| Formula | Symmetry | System | observed | Method | Remark | Result |
|---|---|---|---|---|---|---|
| TaNbAsP | Imm2 | (010) surface, 3.4 Å film | - | revPBE | doubtful: it includes the strain energy of another functional's geometry | surface formation energy 1.65 J m⁻² |
| SnGeSi4 | Imm2 | (010) surface, 6.1 Å film, hydrogen-capped | - | PET-OMat-S (machine-learned potential) | - | surface energy referenced to the bulk and molecular H2 0.119 J m⁻² |
| ReCoP | Pnma | - | - | PET-OMat-S (machine-learned potential) | without LO-TO splitting | highest Γ-point phonon frequency 469 cm^-1 |
| WMoS2Se2 | Pm | - | - | GFN1-xTB (tight binding) | doubtful: it relaxed to a cell whose proportions differ from the given one's by over 8% | K_0 54 GPa |
| HfWVC3 | P3m1 | - | - | PET-OMAD-S (machine-learned potential) | - | Voigt–Reuss–Hill shear modulus 177.5 GPa; isotropic Young's modulus in the Voigt–Reuss–Hill (VRH) scheme 442.1 GPa; stiffness matrix element C11 516.0 GPa; stiffness matrix element C12 163.3 GPa; stiffness matrix element C13 192.1 GPa; stiffness matrix element C33 478.3 GPa |
| (100) Cu2Sb-type manganese aluminum germanide surface | P4/nmm | t_film = 7.7 Å | - | DFT (LDA) | - | electronic DOS in a window of about ±0.2 eV centered on the Fermi energy 0.705 states/eV per atom; spin polarisation of the electronic states near the Fermi level -18.30 %; max. atomic spin moment m_s 2.475 μB |
| Li2TaNbO6 | Amm2 | - | - | DFT-PBE | - | static k value 9.9 |
| monoclinic InGaO3 | C2/m | (100) surface, 12.7 Å film | - | DFT (LDA) | doubtful: it includes the strain energy of another functional's geometry | surface formation energy 0.65 J m⁻² |
| InGaSe2 | P-3m1 | freestanding sheet, layer count 3 | - | DFT (LDA) | doubtful | conduction band minimum below the vacuum level 4.89 eV |
| In4Se3S | P3m1 | neutral Se vacancy (site 3 of 3), 32-atom cell | - | r2SCAN+D3(BJ) | - | average outward displacement of the defect's nearest neighbors -0.248 Å; maximum host-atom displacement 0.253 Å |
| Cd2TeS | P-4m2 | neutral sulfur-on-tellurium antisite defect (S_Te), 32-atom supercell, elemental reference states | - | DFT-PBEsol | - | formation energy E_f -0.51 eV |
| (001) Ni3Al4 surface | C2/m | t_film = 4.6 Å | - | DFT (LDA) | - | work function φ 4.52 eV |
| karrooite (magnesium dititanate) | Cmcm | - | formation enthalpy = -2509 kJ/mol, or -3.251 eV/atom (298 K, NIST-JANAF thermochemical tables) | DFT-PBE | doubtful: it includes the strain energy of another functional's geometry | heat of formation -2.96 eV per atom |
| (11-20) CuPt-ordered In2SbAs surface | R3m | t_film = 6.7 Å | InAs0.50Sb0.50 (alloy, zinc blende, F-43m): band gap = 0.11 eV (film, 5 K, magneto-infrared transmission) | DFT-PBEsol | - | computed lowest direct band-gap energy E_dir 0.520 eV |
| WSeS (tungsten sulfide selenide) | P-6m2 | neutral tungsten vacancy (V_W) (next to 3 S and 3 Se), 36-atom supercell | - | vdW-DF-C09 | doubtful | net spin magnetisation per cell 0.202 μB; max. atomic spin moment m_s 0.042 μB |
| Zr3Cu2Zn | Fd-3m | neutral O interstitial, 24-atom cell, from the pure elements | - | DFT-PBEsol | - | formation energy E_f -6.39 eV |
| (001) Ca2InN surface | Cmcm | t_film = 10.0 Å | - | DFT-PBE | - | work function φ 3.24 eV |
| chalcopyrite copper aluminium disulphide | I-42d | neutral copper-on-aluminum antisite defect (Cu_Al), 32-atom supercell | - | DFT-PBE | doubtful: the moment doesn't fit the electron count, so bands are partly filled on this k-mesh | net spin magnetisation per cell 0.597 μB; max. atomic spin moment m_s 0.061 μB |
| SnSiO4 | P21 | bismuth incorporated on the tin sublattice (Bi_Sn), 1 out of 4 | - | vdW-DF-cx | - | net spin magnetisation per cell 1 μB; max. atomic spin moment m_s 0.221 μB |
| SrZrAs2 | R-3m | neutral zirconium-on-strontium antisite defect (Zr_Sr), 28-atom supercell, elemental reference states | - | PBE+rVV10L | doubtful: it includes the strain energy of another functional's geometry | formation energy E_f 0.59 eV |
| NbMoS3Se | - | sheet | - | WC | doubtful | work function φ 5.99 eV |
| Na3CuO2 | R-3c | cobalt incorporated on the copper sublattice (Co_Cu), 1 out of 4 | - | PBEsol+U | - | net spin magnetisation per cell 2 μB; max. atomic spin moment m_s 1.853 μB |
| BaSrAlNbO6 | I4/mmm | - | - | DFT-PBE | doubtful: it includes the strain energy of another functional's geometry | E_mix (ref. Sr2AlNbO6 and Ba2AlNbO6, both P4/mmm) 5.931 meV per atom |
| CoNi3Si8 | Cmmm | neutral nitrogen at an interstitial site (N_i), 24-atom supercell, elemental reference states | - | DFT-PBEsol | - | formation energy E_f 1.83 eV |